Computed values

Nb<sub>6</sub>Si<sub>2</sub>BC in C2/m, monoclinic by DFT (PBEsol) → formation energy -0.68 eV atom⁻¹
Ag3RhCo6 in P3m1 by DFT (PBEsol) → mass density 10.15 g cm⁻³, ⟨d<sub>NN</sub>⟩ 2.503 Å, length of lattice vector a 2.628 Å, lattice constant c 21.36 Å, ⟨d<sub>NN</sub>⟩ (Ag site, 12-fold coordination) 2.688 Å
CdLi<sub>2</sub>STe in P3m1, trigonal by hybrid DFT (HSE06) → length of lattice vector a 4.302 Å, lattice constant c 6.980 Å, mass density 4.244 g cm⁻³, ⟨d<sub>NN</sub>⟩ 2.624 Å, minimum distance from Cd to its nearest neighbors 2.518 Å, longest center-to-vertex distance in the Cd coordination polyhedron 2.803 Å
FeTl2 in I41/amd by DFT (r2SCAN) → D(E) averaged from about 0.2 eV below to about 0.2 eV above E<sub>F</sub> 0.579 states/eV per atom, spin polarization near the Fermi level -47.09 %, maximum local spin moment 2.803 μB
Cu<sub>3</sub>AuMg<sub>2</sub> in R-3m, rhombohedral by TASK → D(E) averaged from about 0.2 eV below to about 0.2 eV above E<sub>F</sub> 0.376 states/eV per atom
YAuSnS3 in Cmcm, -0.75% biaxial strain in the (001) plane by DFT (PBEsol) → average volume per atom 23.1 Å³/atom
AgIn8 in I4/mmm by OFR2 → D(E) averaged from about 0.2 eV below to about 0.2 eV above E<sub>F</sub> 0.452 states/eV per atom
TiSTe in I2<sub>1</sub>2<sub>1</sub>2<sub>1</sub>, orthorhombic by AM05 → theoretical smallest valence-to-conduction band gap at the same k-point 0.816 eV
SnIn<sub>2</sub>SrO<sub>6</sub> in R-3, rhombohedral, (0001) plane strained biaxially by -0.5% by hybrid DFT (HSE06) → length of lattice vector a 5.502 Å, lattice constant c 17.70 Å, mass density 5.710 g cm⁻³, ⟨d<sub>NN</sub>⟩ 2.138 Å, minimum distance from Sr to its nearest neighbors 2.557 Å, longest center-to-vertex distance in the Sr coordination polyhedron 2.557 Å
C14H12F4Br2N2 in P21/c by PET-MAD-S 1.6+D3(BJ) (machine-learned potential) → formation energy -0.31 eV atom⁻¹
BClBrI in P2<sub>1</sub>/m, monoclinic, (010) plane strained biaxially by -0.5% by evGW0@r2SCAN → theoretical smallest valence-to-conduction band gap at the same k-point 6.883 eV
Fe<sub>7</sub>Mn in Fm-3m, cubic by DFT (PBEsol) (remark: doubtful) → elastic constant C<sub>44</sub> 226.6 GPa, maximum local spin moment 2.200 μB, Poisson's ratio (Voigt–Reuss–Hill average) 0.251, longitudinal acoustic velocity (polycrystalline average) 6.808 km s⁻¹, polycrystalline shear wave velocity 3.925 km s⁻¹, θ<sub>D</sub> from elastic constants 597.2 K
ordered Sn<sub>1.5</sub>Si<sub>1.5</sub>N<sub>4</sub> in C2, monoclinic, under uniaxial strain of +1.5% in the [001] direction by evGW0@r2SCAN → theoretical band gap 2.97 eV
BiO<sub>2</sub> in C2/c, monoclinic, (001) plane strained biaxially by +1% by DFT (PBEsol) → average volume per atom 14.2 Å³/atom [experimental value: unstrained BiO2 (C2/c): volume 13.98 Å³/atom (diffraction)]
C<sub>16</sub>H<sub>28</sub>CuN<sub>2</sub>O<sub>2</sub> in C2/c, monoclinic by HSE06+D3 → total magnetic moment per atom 0.02 μB per atom
Cu<sub>4</sub>Si in I4/m, tetragonal by hybrid DFT (HSE06) → D(E) averaged from about 0.2 eV below to about 0.2 eV above E<sub>F</sub> 0.178 states/eV per atom, isotropic shear modulus μ (Hill approximation) 45.91 GPa, Young's modulus (Voigt–Reuss–Hill average) 124.0 GPa, elastic constant C<sub>11</sub> 191.4 GPa, elastic constant C<sub>12</sub> 116.7 GPa, elastic constant C<sub>13</sub> 115.1 GPa
HfIn<sub>2</sub>C in P6<sub>3</sub>/mmc, hexagonal by r2SCAN+SOC → formation energy 0.69 eV atom⁻¹
GaBiSe<sub>2</sub>Te in R3m, rhombohedral, pressurized to 8 GPa by r2SCAN+D4 → D(E) averaged from about 0.2 eV below to about 0.2 eV above E<sub>F</sub> 0.185 states/eV per atom
ordered Mg<sub>0.375</sub>Cd<sub>0.625</sub>S in R3m, rhombohedral by hybrid DFT (HSE06) → theoretical smallest valence-to-conduction band gap at the same k-point 2.675 eV
β-BeO, (001) plane strained biaxially by +1% by DFT (r2SCAN) → strain energy E<sub>s</sub> 1.619 meV per atom, average in-plane stress (tensile positive) 4.222 GPa
ScCd<sub>2</sub>LiTe<sub>4</sub> in I-42m, tetragonal by DFT (PBEsol) → bulk modulus B<sub>0</sub> 32 GPa
FeInZn<sub>3</sub>O<sub>6</sub> in R3m, rhombohedral by PET-OMat-S (machine-learned potential) → isotropic shear modulus μ (Hill approximation) 49.93 GPa, Young's modulus (Voigt–Reuss–Hill average) 133.8 GPa, elastic constant C<sub>11</sub> 213.9 GPa, elastic constant C<sub>12</sub> 121.9 GPa, elastic constant C<sub>13</sub> 91.38 GPa, elastic constant C<sub>33</sub> 219.8 GPa
Nb6Cr2Sn in Imm2, +3% biaxial strain in the (001) plane by DFT (PBEsol) → average volume per atom 16.9 Å³/atom
Ta3NbO6 in P-1, +2.4% uniaxial strain along [100] by DFT (r2SCAN) → longest center-to-vertex distance in the Nb coordination polyhedron 2.289 Å, mean lateral strain ε<sub>lat</sub> -0.555 %
Sn<sub>3</sub>VSe<sub>8</sub> in P-3m1, trigonal by r2SCAN+D3(BJ) → length of lattice vector a 7.609 Å, lattice constant c 5.880 Å, mass density 5.851 g cm⁻³, ⟨d<sub>NN</sub>⟩ 2.617 Å
Be<sub>3</sub>N<sub>2</sub> in P6<sub>3</sub>/mmc, hexagonal, (0001) plane strained biaxially by -1.5% by DFT (r2SCAN) → hole effective mass (harmonic mean over directions) 0.786 m_e, strain energy E<sub>s</sub> 6.165 meV per atom, average in-plane stress (tensile positive) -9.572 GPa
MoNbO<sub>5</sub> in Amm2, orthorhombic, pressurized to 2 GPa by DFT (r2SCAN) → D(E) averaged from about 0.2 eV below to about 0.2 eV above E<sub>F</sub> 0.142 states/eV per atom, spin polarization near the Fermi level 56.91 %, maximum local spin moment 0.801 μB
rocksalt SrO in Fm-3m, cubic, (110) plane strained biaxially by +2% by DFT (r2SCAN) → average volume per atom 17.8 Å³/atom [experimental value: unstrained SrO (Fm-3m): volume 17.18 Å³/atom (diffraction)]
VTiO<sub>3</sub> in R3c, rhombohedral by hybrid DFT (HSE06) (remark: not the ground state) → theoretical band gap 0.62 eV
PbCaLi<sub>2</sub>Cl<sub>6</sub> in R3, rhombohedral by DFT (PBEsol) (remark: doubtful) → hole effective mass (harmonic mean over directions) 2.415 m_e
GeBiGaTe<sub>4</sub>, two-dimensional (2D) nanosheet by DFT (PBEsol) → D(E) averaged from about 0.2 eV below to about 0.2 eV above E<sub>F</sub> 0.219 states/eV per atom
ZnAgAsO<sub>4</sub> in I-4, tetragonal by PBEsol+D3(BJ) → effective mass of electrons 0.40 m_e